First-principles data

Q: What does PBEsol give for CuPt-ordered InGaAs2 in R3m?
A: The second-order elastic constant C44 is 28.79 GPa, the Hill-averaged Poisson ratio is 0.274, the Vickers hardness (empirical model) is 4.849 GPa, the polycrystalline longitudinal elastic wave velocity vl is 4.349 km/s, the transverse wave speed cT in a polycrystalline solid is 2.427 km/s and the elastic-constant Debye temperature TD is 273.4 K.

Q: What does PBEsol give for Ca2MgC3N6 in C2/m?
A: The volumetric mass density is 2.386 g/cm^3, the mean nearest-neighbour (NN) spacing is 1.515 Å, the lattice parameter a is 6.103 Å, the lattice constant b is 10.58 Å, the length of lattice vector c is 5.254 Å and the conventional-cell β is 112.9 °.

Task: estimate the PBEsol result for Li2CN2 in I4/mmm.
Answer: theoretical minimum direct energy gap 3.646 eV

Q: What does PET-OMAD-S (machine-learned potential) give for LaPdPb2 in P4/mmm?
A: The polycrystalline shear modulus in the Voigt-Reuss-Hill approximation is 20.48 GPa, the VRH-averaged elastic modulus E is 55.52 GPa, the largest normal-mode wavenumber at the simulation cell's Brillouin-zone center is 143.3 cm^-1, the Hill-averaged Poisson ratio is 0.356, the polycrystalline longitudinal elastic wave velocity vl is 2.903 km/s and the transverse wave speed cT in a polycrystalline solid is 1.373 km/s.

Task: estimate the MEAM (force field) result for MoSi2-type Ti2Pd in I4/mmm (-1.5% biaxial strain in the (001) plane) (remark: doubtful: it relaxed to a cell whose proportions differ from the given one's by over 8%).
Answer: lowest optical phonon frequency at Γ (imaginary shown as negative) 191.3 cm^-1

Q: What does PBEsol give for BaGeF6 in R-3m?
A: The V/N is 13.7 Å^3/atom.
When it is measured, the volume is 13.63 Å³/atom (diffraction).

Task: estimate the LDA (VWN) result for Ti2CN in P4/mmm (on the lattice of Zr2CN).
Answer: density of states within about 0.2 eV of the Fermi energy 0.432 states/eV per atom and mean Fermi velocity ⟨vF⟩ 4.718 10⁵ m/s

Task: estimate the rev-vdW-DF2 result for TaP in P-6m2.
Answer: V/N 15.8 Å^3/atom